According to DFT (LDA), a 2D slab of SbInSeTe₂ (with the lattice vectors of SbBiSeTe₂) (remark: doubtful) has a VBM depth below vacuum of 5.10 eV.
Experiment gives Co (Fm-3m) a volume of 11.13 Å³/atom (diffraction). At the DFT (PBE) level, cobalt [Fm-3m] shows a mean atomic volume of 11.0 A^3/atom.